Computed values

Q: What does PBE+D3(BJ) give for mitrofanovite Pt$_3$Te$_4$ (space group R$\bar{3}$m, no. 166)?
A: The cell volume per atom is 23.0 Å³ per atom.
In experiments on it, the volume is 23.21 Å³/atom (diffraction).

Q: What does GGA-PBE give for Cu$_3$AgBr$_4$ (space group P$\bar{4}$3m, no. 215) (under biaxial strain of +2% in the (001) plane)?
A: The E$_{strain}$ is 1.583 meV/atom and the half-trace of the in-plane stress tensor (compression negative) is 0.506 GPa.

Q: What does GGA-PBE give for thortveitite-type In2Ge2O7 (space group C2/m) (+1.8% shear strain between [100] and [010])?
A: The hole effective mass m$_h$* harmonically averaged over directions is 1.309 mₑ.

Q: What does PBE0@PBE give for Mg$_2$CdZnO$_4$ (space group P4mm, no. 99) (+0.8% uniaxial strain parallel to [110])?
A: The calculated energy band gap is 2.82 eV.